Compound & Space group & Case & Method & Remark & Result & experiment \\
\hline
NaCl-type BiLu (001) surface & - & 12.3 Å thick film & DFT-r2SCAN & - & density of states within about 0.2 eV of the Fermi level 0.087 states/eV per atom & - \\
monoclinic Ni₃Te₈V & C2/m & - & rVV10 & - & energy of formation -0.17 eV/atom & - \\
monoclinic Cd₂Hg₂Mg₆S₈SeTe & Pm & - & DFT-PBEsol & - & density 4.137 g/cm³; mean distance to the nearest neighbour 2.488 Å; lattice constant a 7.103 Å; lattice constant b 4.136 Å; lattice constant c 17.05 Å; β of the conventional cell 98.24 ° & - \\
Fe3Ni2 & Immm & (001) surface, 13.3 Å film & DFT-PBE & - & net moment 1.88 μB/atom & - \\
monoclinic PtSe₂Te₂Ti & Pm & neutral Se vacancy (next to 1 Pt and 2 Ti), 24-atom supercell, elemental reference states & MACE-MPA-0 (machine-learned potential) & doubtful: it includes the strain energy of another functional's geometry & defect formation energy 1.73 eV & - \\
Hg5STe4 & Imm2 & (100) surface, 9.1 Å film & PBE+D3 & doubtful: it includes the strain energy of another functional's geometry & surface energy 0.31 J/m2 & - \\
GaInS₂ & - & 2D sheet & DFT-HSE06 & doubtful & electron affinity 3.99 eV & - \\
trigonal Mo₃S₂Se₆W & P3m1 & neutral Se vacancy (site 4 of 6), 36-site supercell & PBE+D3(BJ) & - & mean outward shift of the defect site's first shell of neighbours -0.028 Å; largest shift of a host atom 0.038 Å & - \\
rhombohedral ClNZn₂ & R3m & 2D sheet, layer number N = 1 & PBE+D3(BJ) & - & mean distance to the nearest neighbour 2.057 Å; height between the outermost atoms 3.495 Å; lattice constant a 3.447 Å & - \\
tetragonal CoFe₂Ni & P4/mmm & Ga dopant on a Co site, 25% Ga doping & DFT-r2SCAN & - & density of states within about 0.4 eV of the Fermi level 0.730 states/eV per atom; spin polarisation near the Fermi level -59.26 %; net spin moment of the cell 28.84 μB; largest spin moment on one atom 2.775 μB & - \\
B20 FeSi & - & neutral Si vacancy, Fe-rich limit, 32-atom supercell & PET-OMat-S (machine-learned potential) & - & defect formation energy 1.96 eV & - \\
monoclinic Al₄Mg₃ & C2/m & Zn dopant on an Al site (next to 6 Al and 6 Mg), 8.33% Zn doping & DFT-PBEsol & doubtful: the cells may differ in a second way, such as a distortion that only some of them made, so their differences needn't come from the stated change & density of states within about 0.4 eV of the Fermi level 0.390 states/eV per atom & - \\
orthorhombic O₄SiSn & Cmmm & Al dopant on a Sn site, doped at 1 in 4, biaxially strained by +1% in the (001) plane (tetragonal {001}) & DFT-PBEsol & - & lattice constant a 6.338 Å; lattice constant b 6.501 Å; lattice constant c 2.873 Å; mean distance from the doped site to its 6 nearest neighbours 1.947 Å; change in volume per atom -2.193 % & - \\
rhombohedral MgTe₅Zn₄ (112̄0) surface & R3m & 4.3 Å thick film & DFT-PBEsol & - & surface energy 0.27 J/m2 & - \\
In2GaAl2As5 & Cm & (010) surface, 8.4 Å film & DFT-PBE & - & electron affinity 3.90 eV & - \\
face-centered cubic Au & - & substitutional Ag, substitution level 1/27 & DFT-PBEsol & - & substitution energy -0.19 eV & - \\
orthorhombic O₄TiZr & Pmma & - & DFT-r2SCAN & - & calculated band gap 2.45 eV & O4TiZr (alloy, Pbcn): band gap 3.65 eV (diffuse reflectance at room temperature) \\
KLaTi2O6 & P4/mmm & neutral O vacancy (site 2 of 3), 40-atom cell, from the pure elements & optB88-vdW & doubtful: it includes the strain energy of another functional's geometry & defect formation energy 6.67 eV & - \\
trigonal C₂Nb₃V & P3m1 & - & DFT-HSE06 & - & calculated band gap 0.00 eV & - \\
rhombohedral ClRb & R3̄m & ε_biaxial = +1%, strain plane (111) & DFT (LDA) & - & calculated widest gap near the Fermi level 4.712 eV; calculated gap between filled and empty levels 4.712 eV & unstrained ClRb (Fm-3m): band gap 8.3 eV \\
TiNb2TaC4 & P2/m & neutral Nb vacancy (site 1 of 2), 32-atom cell & DFT-PBE & - & mean outward shift of the defect site's first shell of neighbours 0.042 Å; largest shift of a host atom 0.093 Å & - \\
cubic InN & F4̄3m & S dopant on a N site, 6.25% S doping & DFT-PBE & - & lattice constant a 5.111 Å; mean distance from the doped site to its 4 nearest neighbours 2.536 Å; change in volume per atom 3.579 % & - \\
rhombohedral GaSeTeTl & R3m & 2D sheet, 2L & rev-vdW-DF2 & doubtful & electron affinity 4.19 eV & - \\
Ga2InN3 & P-3m1 & - & HSE06+D3(BJ) & - & calculated band gap 1.71 eV & - \\